| Formula | Space group | System | Functional | Remark | Result | expt. |
|---|---|---|---|---|---|---|
| TaRh2Zn | Fm-3m | - | HSE | - | cell volume per atom 15 Å³ per atom | - |
| trigonal CuF6MgNa | P312, trigonal | - | GGA-PBEsol | - | bulk modulus B 42 GPa | - |
| trigonal H6Mg2Sr | P-31m, trigonal | -2.25% biaxial strain in the (11-20) plane, other dimensions held | LDA | - | lowest zone-center optical phonon frequency (negative if imaginary) -115.8 cm^-1 | - |
| orthorhombic BaMg2O3 | Immm, orthorhombic | - | rigid-ion Morse (force field) | - | cell volume per atom 13 Å³ per atom | - |
| monoclinic niobium(V) oxide | C2/m, monoclinic | - | GGA-PBEsol | doubtful: a label or description may not fit the structure that was computed; without LO-TO splitting | highest optical phonon frequency at Γ 953 cm^-1 | highest zone-centre phonon = 995 cm⁻¹ (N, 298 K) |
| Pb4CdS3Se2 | I4mm | - | vdW-DF-cx | - | E_form -0.7 eV per atom | - |
| CdZn3S2Te2 | R3m | - | PET-OMAD-S+D3(BJ) (machine-learned potential) | - | G_VRH 18.66 GPa; E_Hill 50.66 GPa; stiffness matrix element C11 88.79 GPa; stiffness matrix element C12 42.02 GPa; stiffness matrix element C13 39.23 GPa; stiffness matrix element C33 118.8 GPa | - |
| monoclinic Co2IrNiZr2 | C2/m, monoclinic | - | SevenNet-0 (machine-learned potential) | - | lowest zone-center optical phonon frequency (negative if imaginary) 69.46 cm^-1 | - |
| orthorhombic ordered Ge0.5Si0.5O2 | Cmmm, orthorhombic | at 9 GPa | GGA-PBEsol | - | calculated energy band gap 3.3 eV | - |
| TiNbMoPt | F-43m | - | AM05 | - | average DOS within approximately ±0.2 eV of the Fermi level 0.951 states/eV per atom; mean Fermi speed 3.314 10⁵ m/s | - |
| orthorhombic Ir5Re | Cmmm, orthorhombic | - | GGA-PBEsol | - | E_form -0.1 eV per atom | - |
| monoclinic Se2Te | C2, monoclinic | +1.6% uniaxial strain along [010], other dimensions held | rVV10 | doubtful: it relaxed to a cell whose proportions differ from the given one's by over 8% | lowest zone-center optical phonon frequency (negative if imaginary) 100.2 cm^-1 | - |
| orthorhombic CoIn2Ir3Zr2 | C222, orthorhombic | - | r²SCAN | - | lowest zone-center optical phonon frequency (negative if imaginary) 48.58 cm^-1 | - |
| monoclinic ClNaO2 | C2/c, monoclinic | +0.5% uniaxial strain along [001] | r²SCAN | - | unit cell dimension a 6.509 Å; b 6.384 Å; c 6.463 Å; theoretical density 2.544 g/cc; mean nearest-neighbor separation 1.779 Å; minimum first-shell coordination distance d_min of Na 2.395 Å | ClNaO2 (C2/c): b = 6.442 Å (diffraction, on the paper's own axes); unstrained ClNaO2 (C2/c): density = 2.5 g/cm³ |
| trigonal AgCu3In2 | P3m1, trigonal | - | r2SCAN-L | - | average DOS within approximately ±0.2 eV of the Fermi level 0.340 states/eV per atom | - |
| MgLaY | I4mm | - | GGA-PBEsol | - | lowest zone-center optical phonon frequency (negative if imaginary) 97.36 cm^-1 | - |